Simulation summary

We ran DFT-r2SCAN on TaNO (C2/m) (-4.5% uniaxial strain along [001], other dimensions held) and found that its average nearest-neighbour interatomic distance is 1.917 Å, its minimum first-shell coordination distance d_min of Ta is 1.858 Å and its largest Ta–ligand distance in the first coordination shell is 2.286 Å.
We ran PET-OMAD-S (machine-learned potential) on germanium-III (remark: without LO-TO splitting) and found that its highest Γ-point phonon frequency is 274 cm-1. As measured, Ge (diamond cubic, Fd-3m) has a highest zone-centre phonon of 300.5 cm⁻¹ (300 K, micro-Raman spectroscopy).
When ZrVI6 (P-31m) (at 4 GPa) is calculated with HSE06+D3(BJ) (remark: not the ground state), the net magnetic moment μ is 0.38 μ_B/atom.
When LiAgPbSnS₂Se₂ (P1) is calculated with SevenNet-0 (machine-learned potential), the Hill shear modulus is 7.97 GPa, the Young's modulus (Voigt–Reuss–Hill average) is 21.00 GPa, the Γ-point frequency of the computational cell's topmost phonon branch is 303.1 cm-1, the ΔE_mix vs. C2 Li₂PbSnS₂Se₂ and C2 Ag₂PbSnS₂Se₂ is 1.777 meV per atom, the Poisson's ratio from the Hill-averaged bulk and shear moduli is 0.317 and the longitudinal wave velocity of the polycrystalline aggregate is 2.393 km s⁻¹.
When Ti₂Ta₃ (C2/m) is calculated with DFT-PBEsol, the density of states within about 0.2 eV of the Fermi energy is 1.647 states/eV per atom, the Hill shear modulus is 48.69 GPa, the Young's modulus (Voigt–Reuss–Hill average) is 133.0 GPa, the Poisson's ratio from the Hill-averaged bulk and shear moduli is 0.366, the longitudinal wave velocity of the polycrystalline aggregate is 4.323 km s⁻¹ and the polycrystalline transverse sound velocity is 1.987 km s⁻¹.
When Mg₂AlNbO₆ (R3) is calculated with DFT-r2SCAN, the computed smallest direct gap is 4.379 eV.
When KRbAl2Te4 (P2/m) is calculated with r2SCAN+D3(BJ), the enthalpy of formation is -0.91 eV/atom.
When Sn2Mo2SSe7 (P3m1) is calculated with rVV10 (remark: without LO-TO splitting), the highest Γ-point phonon frequency is 353 cm-1.
We ran PET-OMAD-S (machine-learned potential) on Al₆N₅P (P31m) and found that its volume per atom is 11.7 Å³/atom.
When V₂Ir₃Ga (P4/mmm) is calculated with DFT-r2SCAN, the ρλ along the c-axis is 11.68 10⁻¹⁶ Ω m².
When In₅Ga₂N₇ (R3m) is calculated with PET-OMAD-S (machine-learned potential), the enthalpy of formation is -0.12 eV/atom.
We ran PET-MAD-S 1.6 (machine-learned potential) on CuGe₂Sb₃ (Imm2) and found that its enthalpy of formation is 0.08 eV/atom.
When Bi₂AsSeS (C2/m) is calculated with TM (remark: doubtful: the gap is so narrow that the bands may be inverted), the hole conductivity effective mass (directional harmonic mean) is 0.231 m_e.
We ran MACE-MPA-0 (machine-learned potential) on VSiGe (P3₂12) and found that its volume per atom is 13.6 Å³/atom.
We ran DFT-PBEsol on YTiWIr₂ (I4̄m2) and found that its lowest optical-branch frequency at the BZ center (negative for an imaginary mode) is 115.3 cm-1, its basal-plane resistivity due to electron-phonon scattering at 300 K is 20.94 uOhm cm, its phonon-induced electrical resistivity in the c direction at 300 K is 35.98 uOhm cm, its electron-phonon coupling constant λ is 0.353 and its average distance an electron travels between collisions at 300 K is 6.325 nm.
When Sc2AlF9 (P-3m1) (-0.8% biaxial strain in the (0001) plane) is calculated with DFT-PBEsol, the low-frequency dielectric constant is 6.9.
We ran SevenNet-l3i5 (machine-learned potential) on ordered AgCd₀.₅Zn₁.₅GaS₄ (P1) and found that its volume per atom is 21.9 Å³/atom.
We ran PBEsol+SOC on Fr2TlInCl6 (Fm-3m) and found that its volume per atom is 33.2 Å³/atom.
We ran DFT-r2SCAN on ZrCd₂ (Fddd) (at the lattice parameters of ZrSn₂) and found that its average nearest-neighbour interatomic distance is 2.969 Å and its average Cd-site bond length (10 nearest neighbors) is 3.139 Å.
We ran MS2 on Ga₂Al₂BP₅ (R3m) and found that its computed band gap is 1.46 eV.
When La₂PdZnAs₂O₂ (P4̄m2) is calculated with DFT-r2SCAN, the a is 4.106 Å, the lattice parameter c is 8.921 Å, the density is 6.972 g/cm^3, the average nearest-neighbour interatomic distance is 2.461 Å, the minimum first-shell coordination distance d_min of As is 2.538 Å and the largest As–ligand distance in the first coordination shell is 2.538 Å.
When Ga3VO7 (R3m) (+2% biaxial strain in the (11-20) plane, other dimensions held) is calculated with DFT-r2SCAN, the average nearest-neighbour interatomic distance is 1.815 Å, the minimum first-shell coordination distance d_min of Ga is 1.874 Å and the largest Ga–ligand distance in the first coordination shell is 2.071 Å.
We ran DFT-PBEsol on ordered Hf₀.₂₅Zr₀.₂₅Ti₀.₅TaGe (Amm2) (pressure: 16 GPa) and found that its density of states within about 0.4 eV of the Fermi energy is 0.513 states/eV per atom.
When Sr2MnSnO6 (I4/m) is calculated with PBEsol+SOC, the computed band gap is 0.65 eV.